MS2 predicts that cubic InAs (space group F-43m, #216) has a formation enthalpy of -0.2 eV atom⁻¹. Experiment gives it a formation enthalpy of -58.6 kJ/mol (298 K).
r2SCAN+SOC predicts that ordered W0.5Mo0.5Mn2 (space group F-43m, #216) has a local orbital moment on Mn for spin quantisation along the a axis of 0.021 μ_B and a m_orb(Mn) for M ∥ b of 0.013 μ_B.
r2SCAN+SOC predicts that Fe3B4 (space group Immm, #71) has a magnetocrystalline anisotropy constant of 0.76 MJ/m³ and a magnetic anisotropy energy (MAE) of 0.085 meV per magnetic atom.
r2SCAN with HSE06 band edges predicts that an O interstitial in α-BaHfP2O8 (in the growth regime where the defect forms most readily) (remark: further charges may be stable) has an E_f(q = +2, EF = E_VBM) of 0.87 eV and an E_f(q = +1, EF = E_VBM) of 1.03 eV.
DFT (r2SCAN) gives SbSe glass (atomic ratio Sb:Se = 22:78) an ε(0) of 14.030.
r2SCAN with HSE06 band edges gives a substitutional Mn impurity at the Mg site in ZnHgMg2S4 (space group I-42m, #121) (in the growth regime where the defect forms most readily) an E_f(q = +3, EF = E_VBM) of -0.30 eV, an E_f(q = +2, EF = E_VBM) of -0.59 eV, an E_f(q = +1, EF = E_VBM) of -0.50 eV and an E_f(q = 0, EF = E_VBM) of 0.02 eV.
r2SCAN with HSE06 band edges predicts that Nb on Ti's site in Tm2Ti2O7 (space group Fd-3m) (in the growth that favours it most) (remark: further charges may be stable) has a formation energy with the Fermi level at midgap of -0.61 eV.
DFT (r2SCAN) predicts that the Mössbauer hyperfine parameters of 193Ir in AuIrSr3 (space group C2/m, #12) has a ΔEQ(Ir) of 0.96 mm/s, a Vzz(Ir) of 5.72 ×10²¹ V/m² and a (Vxx − Vyy)/Vzz at the Ir site of 0.76.
DFT (r2SCAN) predicts that Al3AuCa (space group I4mm, #107) has a Vzz(Au) of -15.0 ×10²¹ V/m² and a (Vxx − Vyy)/Vzz at the Au site of 0.00.
r2SCAN+SOC gives AlPd4Mn (space group C2/m, #12) a Mn orbital magnetic moment (spin quantization axis along [0.01 −0.27 1]) of 0.014 μ_B and a Mn orbital magnetic moment (spin quantization axis along [0.88 1 0.48]) of 0.014 μ_B.
DFT (r2SCAN) gives the 193Ir Mössbauer spectrum of La2ScNiIr2Sn3 (space group Amm2) a ΔEQ(Ir) of 5.69 mm/s, a Vzz(Ir) of 32.5 ×10²¹ V/m² and a (Vxx − Vyy)/Vzz at the Ir site of 0.93.
DFT (r2SCAN) predicts that a random alloy of Ge0.5Ir0.5O2 (space group P42/mnm) has a site-averaged size of the atomic-sphere spin moment on iridium of 0.18 μ_B.
r2SCAN+rVV10 predicts that Sr8AsN4 (space group F-43m, #216) has a distance between the nearest strontium and nitrogen atoms of 2.61 Å and a distance between the nearest strontium and arsenic atoms of 2.85 Å.
r2SCAN+rVV10 gives CsHgZnCl5 (space group C2/c) a size of the Hg NMR quadrupolar coupling CQ of 227 MHz and a position of the highest-frequency peak in the mercury NQR spectrum of 121 MHz.
r2SCAN+SOC gives SrIr2O6 (space group P-31m) an orbital moment μL of O with magnetisation parallel to [210] of 0.021 μ_B, an Ir orbital magnetic moment (spin quantization axis along [0 0.60 1]) of 0.062 μ_B and an O orbital magnetic moment (spin quantization axis along [0 0.60 1]) of 0.027 μ_B.
HSE06+SOC gives ordered ZnTe0.8Se0.2 (space group P3m1, #156) an intrinsic Seebeck coefficient along the c axis at 600 K of -1003 uV/K and an intrinsic Seebeck coefficient along the c axis at 900 K of -520 uV/K.
DFT (r2SCAN) predicts that the Mössbauer hyperfine parameters of 197Au in Sn4Au2Ir (space group C2/m, #12) has a ΔEQ(Au) of -2.18 mm/s, a Vzz(Au) of -20.4 ×10²¹ V/m² and a (Vxx − Vyy)/Vzz at the Au site of 0.18.
DFT (r2SCAN) gives Pt2CuSn (space group Pmmn) a Vzz(Pt) of -11.8 ×10²¹ V/m² and a (Vxx − Vyy)/Vzz at the Pt site of 0.40.
DFT (r2SCAN) gives V2RuBaO8 (space group C2/m, #12) an electron effective mass me* along the b direction of 1.1 m₀ and an electron m* (∥ a) of 1.6 m₀.
r2SCAN+SOC gives electrons in SrZnSb2 (space group Pnma) (remark: The undoped crystal's own electrons and holes change the coefficient by 10 μV/K or more up to 10²⁰ per cm³ at 300 K, up to 10²⁰ at 600 K and up to 10²⁰ at 900 K, and the second set's often at heavier doping and lower temperature too. Those values, of which some even have their sign reversed, hang on the overlap, and on giving electrons and holes the same relaxation time. r2SCAN can close a real gap) a peak relaxation-time-normalized power factor at 300 K of 30 ×10¹⁰ W/(m K² s), a peak relaxation-time-normalized power factor at 600 K of 59 ×10¹⁰ W/(m K² s) and a peak relaxation-time-normalized power factor at 900 K of 85 ×10¹⁰ W/(m K² s).
r2SCAN+SOC gives SnPd6Mn (space group P4/mmm, #123) a magnetocrystalline anisotropy constant of -0.12 MJ/m³ and a magnetic anisotropy energy (MAE) of -0.091 meV per magnetic atom.
DFT (r2SCAN) predicts that PtRh2CoLa8 (space group P2/m, #10) has a Vzz(Pt) of 28.1 ×10²¹ V/m² and a (Vxx − Vyy)/Vzz at the Pt site of 0.81.
r2SCAN+SOC predicts that FeTlCs2F6 (space group Fm-3m, #225) has an orbital moment μL of Fe with magnetisation parallel to [1 1 −1] of 0.013 μ_B and an orbital moment μL of Fe with magnetisation parallel to [1 −1 0] of 0.013 μ_B.
r2SCAN+SOC predicts that Fe10ScSi2 (space group Immm, #71) has a magnetocrystalline anisotropy constant of 0.057 MJ/m³, a magnetic anisotropy energy (MAE) of 0.0058 meV per magnetic atom, an anisotropy field of 0.085 T, a magnetic hardness parameter κ of 0.16 and a theoretical maximum energy product of 108 kJ/m³.
r2SCAN+SOC predicts that Sn2Ni4MnCr (space group R-3m, #166) has an anisotropy field of 0.15 T.
hybrid DFT (HSE06) predicts that a substitutional Ge impurity at the P site in AsP5 (space group Cm, #8) (on the 2a site, fractional coordinates 0.04, 0, 0.49) has a (0/-1) CTL above the VBM of 0.05 eV and a (0/-1) CTL below the CBM of 0.72 eV.
DFT (r2SCAN) gives Zn6IrCa2 (space group P-3m1, #164) a Vzz(Ir) of -0.80 ×10²¹ V/m² and a (Vxx − Vyy)/Vzz at the Ir site of 0.00.
DFT (r2SCAN) gives the Mössbauer hyperfine parameters of 193Ir in Al3Pt2Ir (space group P4/mmm, #123) a ΔEQ(Ir) of 2.34 mm/s, a Vzz(Ir) of 15.2 ×10²¹ V/m² and a (Vxx − Vyy)/Vzz at the Ir site of 0.00.
GW (G₀W₀@r2SCAN) predicts that ThNiSn (space group F-43m) has a calculated lowest direct bandgap of 0.62 eV, a QP renormalization factor Z_VBM of 0.74, a QP renormalization factor Z_CBM of 0.71, a calculated band gap including spin-orbit coupling of 0.28 eV and a calculated smallest same-k valence-to-conduction gap with SOC of 0.33 eV.
r2SCAN+rVV10 predicts that C4H4Li2O6 (space group C2221) (at 300 K) has a four-phonon percentage of the total scattering rate of heat-carrying phonons of 11 and a percentage of lattice thermal conductivity from wave-like tunnelling of 8.
HSE06+SOC gives Ag2Te2O7 (space group Imma, #74) (remark: The holes are so heavy that they may hop rather than move in bands, which the calculation assumes) a thermoelectric power of the undoped crystal at 600 K with density-of-states scattering of -533 uV/K and a thermoelectric power of the undoped crystal at 900 K with density-of-states scattering of -354 uV/K.
revTPSS gives HoNiSb (space group F-43m) (remark: 4f levels left out) a calculated band gap of 0.3 eV. Measurements on HoNiSb (F-43m) find a band gap of 0.15 eV (thermal activation gap).